Calculated properties

The (001) surface plane of H4N2Sr [I41/amd] (5.5 Å slab) was studied in HSE06, where its E_surf equals 0.37 J/m². Within r²SCAN, Ag6ZnGa [P4/mmm] is found to have an electronic DOS in a window of about ±0.4 eV centered on the Fermi energy of 0.280 states/eV per atom. The (001) surface plane of yttrium zirconium germanide (YZrGe) [I4/mmm] (7.9 Å slab) was studied in HSE12s, where its work function φ equals 2.75 eV. The (100) surface plane of cesium nickel chloride (Cs2NiCl5) [I4mm] (14.4 Å slab) was studied in PBEsol, where its net magnetic moment μ equals 0.12 μB per atom. The neutral antimony self-interstitial (Sb_i) in Al5P3Sb2 [Imm2] (50-atom host supercell, chemical potentials taken from the elemental phases) was studied in MACE-MPA-0 (machine-learned potential), where its formation energy equals 3.04 eV. Tantalum on the zirconium site (TaZr) in zirconium molybdenum oxide (ZrMo2O8) [C2/m] (1 out of 4) was studied in r²SCAN (remark: doubtful: it includes the strain energy of another functional's geometry), where its substitution energy E_sub equals 2.20 eV. A neutral phosphorus antisite on the boron site (PB) (site 5 of 6) in AsB6N3P2 [P3m1] (48-atom host supercell, chemical potentials taken from the elemental phases) was studied in HSE06 (remark: doubtful: it includes the strain energy of another functional's geometry), where its formation energy equals 5.77 eV. Within HSE06, the (10-10) surface plane of Y3NiZn2Al3 intermetallic [P-62m] (18.0 Å slab) (remark: doubtful: it includes the strain energy of another functional's geometry) is found to have an E_surf of 1.33 J/m². As measured, undoped GeO2 (rutile, P42/mnm) has a band gap of 4.68 eV (10 K, optical absorption). Se substituting for Ge in rutile GeO2 [P42/mnm] (1 in 16) was studied in r2SCAN0, where its calculated width of the largest electronic gap close to E_F equals 4.003 eV and its calculated HOMO-LUMO gap equals 4.003 eV. A neutral N-on-As antisite (site 2 of 2) in GaAl2N2As [P3m1] (48-atom cell) was studied in PBEsol, where its electronic DOS in a window of about ±0.4 eV centered on the Fermi energy equals 0.125 states/eV per atom. Within r²SCAN, a neutral missing iodine atom (VI) (next to 1 I and 3 Sr) in strontium iodide (SrI4) [P-1] (periodic cell with 30 atoms) is found to have a total spin magnetic moment of the cell of 1 μB and a maximum atom-resolved spin moment of 0.441 μB. Within rev-vdW-DF2, a freestanding sheet of CaHI [P4/nmm] (layer count 1) is found to have an E_vac − E_VBM of 6.62 eV. MgHgCdTe3 [P3m1] was studied in PBE0, where its calculated width of the largest electronic gap close to E_F equals 1.671 eV and its calculated HOMO-LUMO gap equals 1.671 eV. Within PET-OMAD-S (machine-learned potential), the (001) surface plane of AsLa2Se [I41/amd] (9.1 Å slab) is found to have an E_surf of 0.54 J/m². Antimony on the tellurium site (SbTe) in tetradymite (Bi2STe2) (1 out of 14) was studied in PBEsol+D3(BJ), where its calculated HOMO-LUMO gap equals 0.000 eV. The (100) surface plane of CoAu2Zn5 intermetallic [I4/mmm] (5.9 Å slab) was studied in PBEsol, where its electronic DOS in a window of about ±0.2 eV centered on the Fermi energy equals 0.430 states/eV per atom.